Within DFT (r2SCAN), Ru_i× in LaTa2Ru3 [P4/mmm, no. 123] (24-atom cell) is found to have a density of states within about 0.4 eV of the Fermi energy of 0.587 states/eV per atom.
V_Si× in LaRh2ZnSi [P4/nmm, no. 129] (30-atom cell) was studied in DFT-PBEsol, where its density of states within about 0.4 eV of the Fermi energy equals 0.451 states/eV per atom.
AuCu2In4 [P-1, no. 2] was studied in r2SCAN+D3(BJ)-ATM, where its density of states within about 0.4 eV of the Fermi energy equals 0.339 states/eV per atom.
Within rev-vdW-DF2, Cu_Au (next to 8 Au and 4 Mo) in MoNiAu2 [P4mm, no. 99] (1 in 16) (remark: doubtful: the cells may differ in a second way, such as a distortion that only some of them made, so their differences needn't come from the stated change) is found to have a density of states within about 0.4 eV of the Fermi energy of 0.647 states/eV per atom.
Within HSE03, Ni5Sn7 [I4mm, no. 107] is found to have a density of states within about 0.4 eV of the Fermi energy of 0.331 states/eV per atom.
Ag substituting for Cu in HfCu2 [P6/mmm] (1 in 24) was studied in DFT-PBEsol, where its density of states within about 0.4 eV of the Fermi energy equals 0.534 states/eV per atom.
Within v2-sregTM, O_i× in La6CO5 [C2/m, no. 12] (36-atom cell) is found to have a density of states within about 0.4 eV of the Fermi energy of 0.326 states/eV per atom.
Sc_Nb in Zr2Nb3Fe [R-3m, no. 166] (16.7% Sc) was studied in r2SCAN+rVV10, where its density of states within about 0.4 eV of the Fermi energy equals 0.858 states/eV per atom.
Within DFT-PBEsol, Pt_Ni× in Zr2PtNiGe4 [Pm, no. 6] (32-atom cell) is found to have a density of states within about 0.4 eV of the Fermi energy of 0.457 states/eV per atom.
Within hybrid DFT (HSE06), I_Te (site 2 of 2) in Nb2Te [C2/m, no. 12] (1 in 12) is found to have a density of states within about 0.4 eV of the Fermi energy of 0.452 states/eV per atom.
Within MS0, V_P× in PdMoP2 [P6_3/mmc, no. 194] (32-atom cell) is found to have a density of states within about 0.4 eV of the Fermi energy of 0.359 states/eV per atom.
Fe7Ni [I4/mmm, no. 139] was studied in DFT (r2SCAN), where its density of states within about 0.4 eV of the Fermi energy equals 0.529 states/eV per atom, its spin polarisation near the Fermi level equals -51.56 % and its maximum local spin moment equals 2.907 μB.
Within BEEF-vdW, MnNi5P [P4/mmm, no. 123] is found to have a density of states within about 0.4 eV of the Fermi energy of 0.604 states/eV per atom, a spin polarisation near the Fermi level of 29.00 % and a maximum local spin moment of 3.464 μB.
Cu2NiAg3Al2 [Pm, no. 6] was studied in DFT (r2SCAN), where its density of states within about 0.4 eV of the Fermi energy equals 0.348 states/eV per atom and its mixing energy relative to Cu3Ag3Al2 and Ni3Ag3Al2 in the Pmm2 structure equals -6.998 meV per atom.
Within DFT-PBEsol, MgZnFe2Pd12 [I4/mmm, no. 139] is found to have a density of states within about 0.4 eV of the Fermi energy of 0.874 states/eV per atom, a spin polarisation near the Fermi level of -12.68 %, a maximum local spin moment of 3.182 μB and a mixing energy relative to MgFePd6 and ZnFePd6 in the P4/mmm structure of 1.285 meV per atom.
A neutral Ca vacancy in Ba3CaGa3 [P63/mmc] (42-atom cell) was studied in mBEEF, where its density of states within about 0.4 eV of the Fermi energy equals 0.611 states/eV per atom.
Ag_Au (5-fold site) in Ba2Au3Zn4Ge [P-4m2, no. 115] (6.67% Ag) was studied in DFT (r2SCAN), where its density of states within about 0.4 eV of the Fermi energy equals 0.453 states/eV per atom.
Hf4CN3 [P4/mmm, no. 123] was studied in DFT-PBEsol, where its density of states within about 0.4 eV of the Fermi energy equals 0.266 states/eV per atom.
Within DFT (r2SCAN), Nb_Sc in Sc2RuPd [P4/mmm, no. 123] (1 in 16) is found to have a density of states within about 0.4 eV of the Fermi energy of 0.405 states/eV per atom.
V_Se× (site 2 of 4) in HfZr2TaSe8 [C2/m, no. 12] (24-atom cell) was studied in DFT-PBEsol, where its density of states within about 0.4 eV of the Fermi energy equals 0.502 states/eV per atom.
Within DFT (r2SCAN), V_Zn× (site 2 of 4) in IrCuZn6 [Pmm2, no. 25] (32-atom cell) is found to have a density of states within about 0.4 eV of the Fermi energy of 0.290 states/eV per atom.
Within DFT (r2SCAN), TaSnSSe3 [P3m1] is found to have a density of states within about 0.4 eV of the Fermi energy of 0.315 states/eV per atom.
Within DFT (LDA), Ti5Sn3 [P6_3/mcm, no. 193] is found to have a density of states within about 0.4 eV of the Fermi energy of 0.968 states/eV per atom.
FePbO3 [R-3, no. 148] was studied in rev-vdW-DF2, where its density of states within about 0.4 eV of the Fermi energy equals 0.555 states/eV per atom, its spin polarisation near the Fermi level equals -94.87 % and its maximum local spin moment equals 1.664 μB. As measured, FePbO3 (charge-ordered orthorhombic perovskite superstructure, Cmcm) has an ordered moment of 3.8 μB (for Fe, 2 K, neutron powder diffraction).
Within hybrid DFT (HSE06), Co2AuSn4 [R-3m, no. 166] is found to have a density of states within about 0.4 eV of the Fermi energy of 0.387 states/eV per atom.
Al_Pt (next to 5 Ag and 3 Pt) in Sr2Pt5Ag5 [Pmmm, no. 47] (1 in 10) was studied in hybrid DFT (HSE06), where its density of states within about 0.4 eV of the Fermi energy equals 0.264 states/eV per atom.
Cu_W (next to 8 W) in FeW3 [Fm-3m, no. 225] (1 in 24) was studied in DFT-PBEsol, where its density of states within about 0.4 eV of the Fermi energy equals 0.739 states/eV per atom, its spin polarisation near the Fermi level equals 27.32 %, its total spin moment ms of the cell equals 14.47 μB and its maximum local spin moment equals 1.850 μB.
Nb_V× in V2NbTa2C5 [R-3m, no. 166] (40-atom cell) was studied in DFT-PBEsol (remark: doubtful: the cells may differ in a second way, such as a distortion that only some of them made, so their differences needn't come from the stated change), where its density of states within about 0.4 eV of the Fermi energy equals 0.400 states/eV per atom.
Within r2SCAN+SOC, V_Sc× (site 1 of 3) in Sc2Rh3Ga [P-3m1, no. 164] (36-atom cell) is found to have a density of states within about 0.4 eV of the Fermi energy of 0.303 states/eV per atom.
La2Ag4ZnAl3 [C222, no. 21] was studied in DFT-PBEsol, where its density of states within about 0.4 eV of the Fermi energy equals 0.677 states/eV per atom.
Within DFT-PBEsol, HfZrSi2Se8 [I-4, no. 82] is found to have a density of states within about 0.4 eV of the Fermi energy of 0.186 states/eV per atom and a mixing energy relative to ZrSiSe4 and HfSiSe4 in the I41/a structure of 0.173 meV per atom.
Within r2SCAN+SOC, Si_Ga in MgZrGa2 [P4/mmm, no. 123] (1 in 16) is found to have a density of states within about 0.4 eV of the Fermi energy of 0.317 states/eV per atom.